Computed values

* Ba2LaRuO6 [No. 148], Li-for-Ru substitution (Li(Ru)), on 1 of 4 sublattice sites: PBEsol+DMFT (remark: not the ground state) maximum dynamically screened moment of a d shell in the paramagnetic state 2.241 Bohr magnetons, largest instantaneous d-shell moment m_inst 2.586 Bohr magnetons
* ordered In0.5Ga0.5AlO3(0 0 1) surface [No. 15], slab thickness = 10.4 Å: HSE12s+SOC (remark: doubtful: it includes the strain energy of another functional's geometry) surface energy σ 1.1 J/m2
* MgNiSi [No. 129], neutral Si-on-Mg antisite defect (Si(Mg)), 48-atom supercell, referenced to the pure elements: DFT-PBEsol (remark: doubtful) defect formation enthalpy ΔHf 0.8 eV
* TaRuAu(1 1 0) surface [No. 107], slab thickness = 9.3 Å: HSEsol (remark: doubtful) workfunction 5.0 eV
* TiIr2RhAl4 [R-3m], Ga substituting for Al (8-fold site), 1 in 16: DFT-HSE06 (remark: not the ground state; doubtful: the cells may be in different spin or electronic states, so their differences needn't come from the stated change) DOS near EF (about ±0.4 eV) 0.228 states/eV per atom, spin polarization near EF 32.64 %, total spin moment per cell 6.601 Bohr magnetons, largest local spin magnetic moment μ_spin 1.286 Bohr magnetons
* K2NaSbO4(1 0 0) surface [No. 82], slab thickness = 9.2 Å: DFT-PBEsol surface energy σ 0.3 J/m2
* SrMgZnCuSi2 [C2/m]: GAM (remark: doubtful: it includes the strain energy of another functional's geometry) mixing enthalpy with respect to P-3m1 SrMgZn2Si2 and P-3m1 SrMgCu2Si2 4.009 meV/atom
* MnNi2 [I41/amd], (001) surface, 5.4 Å film: DFT (LDA) DOS near EF (about ±0.2 eV) 1.336 states/eV per atom, largest local spin magnetic moment μ_spin 3.426 Bohr magnetons
* Rh4Cu2Ag3 [No. 71]: DFT-r2SCAN DOS near EF (about ±0.4 eV) 1.143 states/eV per atom, mixing enthalpy with respect to I4/mmm Rh4Cu5 and I4/mmm Rh4Ag5 40.22 meV/atom
* Hf2MoSi2 [No. 127]: DFT-PBEsol DOS near EF (about ±0.4 eV) 0.359 states/eV per atom, GH 120.4 GPa, Hill Young's modulus EH 296.6 GPa, C11 338.4 GPa, C12 130.3 GPa, C13 113.9 GPa
* TiWRu3Co3 [No. 99], Hf-for-Ti substitution (Hf(Ti)), on 1 of 4 sublattice sites: DFT-r2SCAN lattice parameter a 3.713 angstrom, unit-cell edge length c 7.444 angstrom, average bond length at the dopant site (12 nearest neighbors) 2.715 angstrom, relative change in volume per atom 1.129 %
* α-trimagnesium dinitride: PET-OMat-S (machine-learned potential) E_form -0.8 eV/atom [experiment: formation enthalpy = -461.2 kJ/mol, or -0.956 eV/atom (298 K)]
* IrCo5 [Cm], (010) surface, 3.8 Å film: DFT-PBEsol workfunction 4.7 eV
* CoSnF6(10-10) surface [No. 148], slab thickness = 6.0 Å: MACE-MPA-0 (machine-learned potential) surface energy σ 0.5 J/m2
* Sc6IrAg5 [No. 71], neutral Ag vacancy (V(Ag)) (site 2 of 3), 24-atom host supercell: DFT (LDA) DOS near EF (about ±0.4 eV) 0.916 states/eV per atom
* ordered LaZr0.25Ti0.75Si [No. 121]: DFT-r2SCAN average volume per atom 23 Å³ per atom
* CaBe2N2 [No. 140]: DFT-HSE06 calculated smallest valence-to-conduction band gap at the same k-point 3.778 eV
* Pt3Ni(11-20) surface [No. 166], slab thickness = 6.8 Å: HSE03 spin polarization near EF 13.48 %, largest local spin magnetic moment μ_spin 1.448 Bohr magnetons
* Nb3W3Mo2 [Immm], (100) surface, 9.0 Å film: PET-OMat-S (machine-learned potential) surface energy σ 2.7 J/m2
* CaPd4Au8 [C2/m], neutral Au vacancy (10-fold site), 26-atom cell: DFT-r2SCAN DOS near EF (about ±0.4 eV) 0.376 states/eV per atom
* YAgS2 [No. 113]: DFT-PBEsol average volume per atom 21 Å³ per atom
* ordered W0.5Mo0.5S1.5Te0.5 [No. 160], neutral Te-on-Mo antisite defect (Te(Mo)), 54-atom supercell, referenced to the pure elements: DFT (LDA) (remark: doubtful: it includes the strain energy of another functional's geometry) defect formation enthalpy ΔHf 5.0 eV
* ScCuGe(10-10) surface [No. 189], slab thickness = 11.1 Å: DFT-HSE06 calculated Eg 0.0 eV
* RuCu2Al6 [No. 164]: vdW-DF3-opt2 (remark: doubtful: it includes the strain energy of another functional's geometry) E_form -0.3 eV/atom
* caesium hexafluorobromate(11-20) surface [No. 166], slab thickness = 11.5 Å: DFT-HSE06 calculated Eg 4.9 eV
* Ti2NbSi2 [No. 127], neutral Nb vacancy (V(Nb)), 30-atom supercell, referenced to the pure elements: DFT-r2SCAN defect formation enthalpy ΔHf 3.7 eV
* TiTaNb2Co12 [No. 160], neutral Co-on-Nb antisite defect (Co(Nb)) (site 2 of 2), 48-atom supercell, referenced to the pure elements: DFT-r2SCAN (remark: doubtful: the cells may differ in a second way, such as a distortion that only some of them made, so their differences needn't come from the stated change) defect formation enthalpy ΔHf -1.1 eV
* L12 trinickel aluminide: DFT-PBEsol net magnetization 0.2 Bohr magnetons per atom [experiment: net moment = 0.0563 μB/atom (at a low temperature)]
* Ca2MoAgO6 [No. 12]: DFT-PBEsol E_form -2.1 eV/atom
* KGeNO(1 0 0) surface [No. 29], slab thickness = 14.4 Å: DFT-PBEsol surface energy σ 0.9 J/m2
* cadmium(II) iodide [No. 166], 2D slab, 3-layer: rVV10 calculated smallest valence-to-conduction band gap at the same k-point 2.231 eV [experiment: CdI2 (P63mc): smallest direct gap = 3.8 eV (at an unstated temperature, by optical reflectivity, on a single crystal)]
* Fe2Ni5 [R-3m], (11-20) surface, 6.1 Å film: DFT-r2SCAN workfunction 4.2 eV